formula  symmetry  theory  atomic volume [Å^3/atom]  experiment
HoCo₁₂B₆  R3̄m  r²SCAN  9.7  -
Sc₃PdCu₂In₃  P6̄2m  r²SCAN  18.8  -
Rb₂ThSe₃  C2/m  r2SCAN+rVV10  34.3  -
CsMnCl₃  Pm3̄m  r2SCAN+U+rVV10  26.4  CsMnCl3 (R3m): volume 28.11 Å³/atom (diffraction)
NaEuTl₂  Fm3̄m  r²SCAN  28.4  -
Ca₂ZnGe  P2₁/m  r²SCAN  25.0  -
ZnCoFe₄O₈  R3m  r2SCAN+U  10.7  -
Co₂PdSn₄Se₁₂  C2/m  r2SCAN+rVV10  24.5  -